Computed values

Within r²SCAN, La4CON2 [R-3m] is found to have a net spin moment of 0.0 μ_B/atom.
Within r2SCAN with the gap of HSE06, with independent particles, Sc4NbV3Ir8Sb8 [P-4] is found to have an imaginary part of the film's refractive index at 365 nm of 2.38 and an index of refraction of the film at 365 nm of 3.95.
CaPb4Te5 [I4/mmm] (wavelength: 850, thickness: 600, diameter: 5, bias: 1.2, gap: HSE06, bands: hse06) was studied in AMSET (on HSE06's bands), where its photodiode electron mobility μn equals 669.9 cm²/(V s) and its μh (photodiode) equals 193.2 cm²/(V s).
AlBS3 [Cc] was studied in HSE06, where its calculated Eg^dir equals 3.80 eV.
CoIrSb5As [C2/m] was studied in r²SCAN, where its formation energy from the elements equals -0.3 eV/atom.
Ta5Sn2Ge [Cmcm] was studied in Meep, on r2SCAN, where its dense-line contrast of the mask equals 95.2 % and its reticle-induced offset in best focus between two pitches equals 5.7 nm.
MgAgP [F-43m] (temperature: 300, mass of: Ag, mass: 30.0) was studied in Boltzmann equation in PET-MAD, on a structure that the potential relaxed and DFT didn't, with Ag's mass set to 30, where its proportion of lattice thermal conductivity due to intermode tunnelling at 300 K (Boltzmann transport, ML interatomic potential, modified mass for one element) equals 2.51 %, its proportion of heat-carrying phonon scattering due to 4-phonon interactions at 300 K (Peierls-Boltzmann equation, machine-learning force field, one element assigned a different mass) equals 12.0 %, its mean free path Λ50 at which the normalized cumulative κ_lat reaches 0.5 (BTE with an ML potential, one element's mass modified, T = 300 K) equals 27.7 nm, its κL along a at 300 K (MLIP + BTE, one element's mass changed) equals 5.30 W/m·K, its κL along b at 300 K (BTE, MLIP, one element's mass modified) equals 5.30 W/m·K and its c-axis κL at 300 K (MLIP, phonon BTE, one element's mass modified) equals 5.30 W/m·K.
The (0 0 1) surface of niobium dioxide (NbO2) [P21/c] was studied in r2SCAN+rVV10, where its E_surf equals 1.4 J/m^2.
CaZn3O4 [Pmn21] was studied in r²SCAN, where its density ρ equals 4.86 g/cc, its E_hull (compound itself excluded from the hull) equals 68 meV per atom and its atomization energy per atom equals 4.20 eV/atom.
Mn2Ge3O8 [C2/m] was studied in r2SCAN+U (remark: without scattering by spins), where its lattice thermal conductivity along the a axis at 300 K from the Boltzmann transport equation with r2SCAN+U equals 9.51 W/m·K, its κ_lat,b (300 K, BTE, r²SCAN+U) equals 10.85 W/m·K, its c-axis lattice thermal conductivity at 300 K from the Boltzmann transport equation with r2SCAN+U equals 13.60 W/m·K, its phonon thermal conductivity κph in the direction where it is highest, from the Boltzmann equation with r2SCAN+U at 300 K equals 13.69 W/m·K and its orientation-averaged κph at 300 K with all elements monoisotopic (Boltzmann transport, r2SCAN with a Hubbard U correction) equals 11.08 W/m·K.
Within rev-vdW-DF2, 4Hb-tantalum disulfide [P63/mmc] is found to have a cell volume per atom of 19 Å³/atom. When TaS2 (Fmm2) is measured, the volume is 35.06 Å³/atom (diffraction).
Y4ON3 [R-3m] was studied in r²SCAN, where its cell volume per atom equals 14 Å³/atom.
Within r²SCAN, BaCd2Sb2 [P-3m1] is found to have a highest principal lattice thermal conductivity (LTC) at 300 K from an r2SCAN phonon BTE calculation of 2.96 W/m·K.
Sr3Bi2O [Pbam] (temperature: 300, bands: hse06, doping: 20) was studied in Boltzmann transport at a constant relaxation time (r2SCAN's bands fitted to HSE06's, with spin-orbit coupling), where its constant-relaxation-time thermoelectric power for 10²⁰ electrons/cm³ at 300 K equals -171 μV/K, its electron conductivity effective mass m*c (n = 10²⁰ cm⁻³, T = 300 K) equals 0.49 mₑ, its Nv*K* for electrons (n = 10²⁰ cm⁻³, T = 300 K) equals 6.1, its n-type PF_max (300 K, τ = 10 fs) equals 17.1 μW/(cm K²), its n-type PF_max (best axis, 300 K, τ = 10 fs) equals 37.4 μW/(cm K²) and its best-to-worst-axis S²σ ratio at 300 K, at the electron concentration that maximises the best-axis S²σ equals 9.1.
HgCd2BeTe4 [P-4m2] was studied in r2SCAN+rVV10, where its formation energy from the elements equals -0.4 eV/atom.
Within r²SCAN, the Mo3C2(1 0 1) surface [Pmn21] is found to have an E_surf of 2.8 J/m^2.
anti-bixbyite cadmium nitride (no spin) was studied in HSE06, where its calculated Eg equals 0.0 eV.
Within Boltzmann equation in r2SCAN, Li6La3Bi3Te4O24 [I4132] (temperature: 300) is found to have a κl,avg (300 K, phonon BTE, r2SCAN) of 0.93 W/m·K, a r2SCAN BTE phonon thermal conductivity κph in the direction of poorest heat conduction at 300 K of 0.93 W/m·K, a κL anisotropy (max/min) at 300 K from the r²SCAN phonon BTE of 1.00, a r2SCAN average phonon linewidth-to-frequency ratio at 300 K of 6.7 % and a r2SCAN coherence fraction κC/(κP + κC) at 300 K of 76 %.
CuAsTe2 [Cc] was studied in r2SCAN+rVV10, where its net spin moment equals 0.0 μ_B/atom.
PtBe5 [F-43m] was studied in HSE06, where its calculated Eg^dir equals 1.08 eV.
the TlBa6Ag3Te14(0001) surface [P63/mcm] was studied in r2SCAN+rVV10 (remark: may be polar), where its E_surf equals 0.6 J/m^2.
Ta4Be2C5 [P-3m1] was studied in r²SCAN, where its formation energy from the elements equals -0.6 eV/atom.
Ni2Ge3O8 [C2/m] was studied in r2SCAN+DMFT at 600 K with no U on the anions, paramagnetic, at long wavelengths, where its n(ω→0) from DMFT equals 1.97.
Within r²SCAN, LuCuTe2 [P3m1] (temperature: 300) is found to have a lattice thermal conductivity along the c axis at 300 K (BTE, r2SCAN) of 2.79 W/m·K.
Lu2PtTe [R-3m] was studied in r2SCAN, for the best-conducting or the mean polarisation (remark: above a zero of ε1 at 1.19 eV that is too damped to count), where its lowest plasmon excitation energy (polarization-averaged or polarized along the best-conducting direction) equals 14.22 eV.
TcGa2Sn [Cmce] was studied in r2SCAN+rVV10, where its minimum Grüneisen parameter of zone-center modes above 50 cm⁻¹ equals -1.47, its −∂ln ω/∂ln V of the highest-frequency phonon at Γ equals 1.53, its pressure coefficient of the highest-frequency Raman mode equals 3.84 cm⁻¹ per GPa, its slope of wavenumber versus pressure for the highest mode at the Brillouin zone centre equals 3.84 cm⁻¹ per GPa, its ω_max(Γ) without LO-TO splitting equals 237 cm^-1 and its bulk modulus K under hydrostatic loading equals 94 GPa.
Within r2SCAN with the coupling to phonons, Y3ON [C2/m] (spin-orbit: if heavy) is found to have an electronic heat capacity coefficient calculated with r2SCAN, after any correction for spin-orbit interaction of 6.79 mJ/(mol K²).
Y2Rh3Cu [R-3m] was studied in GGA-PBEsol, where its net spin moment equals 0.0 μ_B/atom.
Within HSE06, Li2Ba2(SO4)3 [P213] is found to have a calculated Eg^dir of 7.59 eV, a calculated band gap including spin-orbit coupling of 7.59 eV, a density ρ of 3.84 g/cc and an E_hull (compound itself excluded from the hull) of 94 meV per atom.
Within isotropic Eliashberg theory in r2SCAN, NiSi4P3 [R3m] (spin-orbit: if heavy) is found to have an isotropic Eliashberg Tc (r2SCAN, SOC-corrected where applicable) of 0.0 K.
Ti8ON4 [P-4m2] was studied in r²SCAN, where its formation energy from the elements equals -1.7 eV/atom.
W7MoTe16 [Pm] was studied in HSE06, where its formation energy from the elements equals -0.2 eV/atom.